Calculated properties

| compound | symmetry | system | functional | remark | m_e* [m_e] | measured |
|---|---|---|---|---|---|---|
| Y2SiWO8 | I-4 | - | SCAN | - | 2.16 | - |
| Cu3AgO2 | Cmce, no. 64 | -2% biaxial strain in the (001) plane | PBE | - | 1.29 | - |
| Al3GaInAs5 | Imm2, no. 44 | - | revPBE+D3(BJ) | - | 0.08 | - |
| fluorite-type SrCl2 | Fm-3m, no. 225 | - | PBE | - | 0.39 | - |
| Zr2Pb4Sb2O13 | Imm2, no. 44 | - | PBEsol | - | 0.36 | - |
| HfZrP2Br2 | - | sheet | PBEsol | doubtful | 2.34 | - |
| ZrHf3S8 | P-4m2, no. 115 | on the lattice of Hf3TiS8 | vdW-DF-cx | - | 0.46 | - |
| ZrSi5N8 | I-4, no. 82 | - | LDA | - | 1.06 | - |
| YAgCs2Cl6 | Fm-3m, no. 225 | +4.5% uniaxial strain along [001] | r2SCAN | doubtful | 0.51 | - |
| SrBaNI | R3m, no. 160 | - | PBEsol | - | 0.53 | - |
| Zr2Se3S | - | sheet, +3% biaxial strain in its plane | MS2 | - | 0.52 | - |
| AlScYN3 | C2/m, no. 12 | +2.4% uniaxial strain along [001], other dimensions held | PBE | - | 0.30 | - |
| BiZnBa2Sb | Ima2, no. 46 | +1.2% biaxial strain in the (100) plane | LDA | - | 0.76 | - |
| ZrHfO4 | P-4m2, no. 115 | +0.8% uniaxial strain along [110] | r2SCAN | - | 0.91 | - |
| Bi2Te2Se | - | sheet, +1.5% biaxial strain in its plane | r2SCAN | - | 0.10 | - |
| cubic BAs | F-43m, no. 216 | at 3 GPa | PBEsol | - | 0.29 | - |
| Ca2ZrTiO6 | P4/mmm | - | PBEsol | doubtful | 0.65 | - |
| β-CsCl | - | - | r2SCAN | - | 0.42 | - |
| Mg2SnZrS2O4 | I4/m | - | LDA | - | 0.28 | - |
| ZrGeSi2O8 | P2/m, no. 10 | -1% biaxial strain in the (100) plane | LDA | - | 0.69 | - |
| Mo4Se7S | - | sheet | PW91 | - | 0.66 | - |
| ZnSn2MgO4 | P4/nmm, no. 129 | at 2 GPa | PBE+D3(BJ) | doubtful | 0.60 | - |
| TlCsCl3 | Fm-3m, no. 225 | - | r2SCAN | - | 0.32 | - |
| Ga4PAs3 | Cm, no. 8 | - | r2SCAN | - | 0.14 | GaP0.25As0.75 (alloy, F-43m): electron mass = 0.15 m_e (5.7e+18 carriers per cm³, 300 K, n-type, reflectivity and Faraday rotation) |
| Zn4S3Te | Cm, no. 8 | at 6 GPa | GLLB-SC | - | 0.20 | - |
| zinc-blende InP | - | -2% biaxial strain in the (001) plane | WC | - | 0.03 | unstrained InP (F-43m): electron mass = 0.079 m_e |
| AlYO3 | R32, no. 155 | - | PBE | - | 0.51 | - |
| TiZrSr2O6 | P4/mcc, no. 124 | +3% biaxial strain in the (001) plane | PBEsol | - | 0.73 | - |
| AlGaN2 | Pmc21, no. 26 | - | PBEsol | - | 0.25 | - |
| InNaF4 | R-3m, no. 166 | - | LDA | - | 0.52 | - |
| ZrLaNO2 | Pmma, no. 51 | - | PBEsol | - | 0.49 | - |
| MoSeS | C2/m, no. 12 | +2% biaxial strain in the (100) plane, other dimensions held | LDA | doubtful | 0.69 | - |